Li2ZnCdP2 (space group P-4m2), -1% uniaxial strain along [100] / PBE (remark: without LO-TO splitting) / ω_max(Γ) 366 cm⁻¹
ordered AlSe0.5S0.5 (space group P-6m2) / SevenNet-l3i5+D3(BJ) (machine-learned potential) (remark: without LO-TO splitting) / ω_max(Γ) 554 cm⁻¹
rock-salt scandium antimonide (space group Fm-3m), with the lattice vectors of ScBi / r²SCAN+SOC (remark: without LO-TO splitting) / ω_max(Γ) 182 cm⁻¹
platinum disulfide (PtS2) (space group P-3m1) / MACE-MPA-0+D3(BJ) (machine-learned potential) (remark: doubtful: it relaxed to a cell whose proportions differ from the given one's by over 8%; without LO-TO splitting) / ω_max(Γ) 325 cm⁻¹; vs lab value: PtS2 (P-3m1): highest zone-centre phonon 343 cm⁻¹ (film, Raman)
PbSi4Ge5 (space group I-4m2) / PET-OMAD-S (machine-learned potential) (remark: without LO-TO splitting) / ω_max(Γ) 386 cm⁻¹
In3Ga2AlSb6 (indium gallium aluminum antimonide) (space group P3m1) / PET-MAD-S 1.6 (machine-learned potential) (remark: without LO-TO splitting) / ω_max(Γ) 316 cm⁻¹
ScGa3C3 (scandium gallium carbide) (space group P-6m2), with the lattice vectors of ScIn3C3 / r2SCAN (remark: without LO-TO splitting) / ω_max(Γ) 501 cm⁻¹
CuTe, sheet, +4.5% biaxial strain in its plane / PET-OMat-S (machine-learned potential) (remark: without LO-TO splitting) / ω_max(Γ) 174 cm⁻¹